First-principles data

SnBe₂SiAs₄ (I-4, no. 82) ((110) in-plane biaxial strain of +0.8%) was studied in HSE, where its cell volume per atom equals 21 Å3/atom. Within MACE-MPA-0 (machine-learned potential), Zn₄NiSc (P-6m2, no. 187) is found to have a single-crystal elastic constant C44 of 57.74 GPa, a VRH Poisson's ratio of 0.258, an aggregate compressional wave velocity VP of 5.212 km/s, a polycrystalline shear wave velocity of 2.975 km/s and a Debye characteristic temperature from elastic data of 398.3 K. Within GGA-PBEsol, Al₂ZnAgBa (Imm2, no. 44) is found to have an aggregate compressional wave velocity VP of 3.960 km/s, a polycrystalline shear wave velocity of 2.008 km/s and a Debye characteristic temperature from elastic data of 237.5 K. Within LDA, γ′-trinickel aluminide (remark: doubtful: the smearing may have much effect on the result) is found to have a spin polarisation in the vicinity of the Fermi level of -15.22 % and a maximum atom-resolved spin moment of 0.119 μ_B. Experimentally, it has an ordered moment of 0.075 μB (cubic Cu3Au type (L1_2), for Ni, magnetisation). Within LDA, CaPtMnSi2 (I-4m2) is found to have a total magnetic moment per atom of 0.2 Bohr magnetons per atom. gurimite (barium orthovanadate) ((0001) in-plane biaxial strain of -1.5%) was studied in BLYP, where its cell volume per atom equals 17 Å3/atom. When unstrained Ba3V2O8 (R-3m) is measured, the volume is 15.70 Å³/atom (diffraction). Pb₂CuAs₃ (Cc, no. 9) was studied in GGA-PBEsol, where its near-Fermi-level density of states (DOS, window half-width ≈ 0.4 eV) equals 0.258 states/eV per atom, its VRH shear modulus G equals 18.65 GPa, its Young's modulus (Voigt–Reuss–Hill average) equals 50.30 GPa, its VRH Poisson's ratio equals 0.349, its aggregate compressional wave velocity VP equals 3.338 km/s and its polycrystalline shear wave velocity equals 1.609 km/s. ReK₂RbO₄ (I-4, no. 82) ((001) in-plane biaxial strain of +0.8%) was studied in r²SCAN+rVV10, where its E(ε) − E(0) equals 0.624 meV per atom and its mean in-plane normal stress in the tension-positive convention equals 0.708 GPa. Be₂KBO₃F₂ (R32, no. 155) (-2.25% biaxial strain parallel to (10-10), zero out-of-plane strain) was studied in GGA-PBEsol, where its εs equals 5. RhMn₂B₂ (Cmmm, no. 65) was studied in PET-OMat-S (machine-learned potential), where its cell volume per atom equals 10 Å3/atom. ZnNa₄As₂ (R-3m, no. 166) was studied in PBEsol+U, where its cell volume per atom equals 27 Å3/atom. Within GGA-PBEsol, Zn₂BeSeTe₂ (P6₃mc, no. 186) (keeping the BeZn₂STe₂ lattice) is found to have a lowest ω_opt(Γ) (< 0 if imaginary) of 27.19 cm-1. Within r²SCAN, CuNi2Co (P4/mmm) (remark: doubtful: the cell and its end members may not have kept one structure) is found to have a formation energy referenced to the Pm-3m phases of Ni₃Co and Cu₃Co of 8.099 meV per atom. HfTiS₃Se (P3m1, no. 156) was studied in rVV10, where its E_f equals -1.5 eV per atom. Within SevenNet-0 (machine-learned potential), TaTiBa₂O₆ (Fm-3m, no. 225) is found to have an E_f of -3.1 eV per atom. ZnCs₂Cl₂Br₂ (I4/mmm, no. 139) was studied in r²SCAN, where its effective mass of electrons equals 0.51 m_e.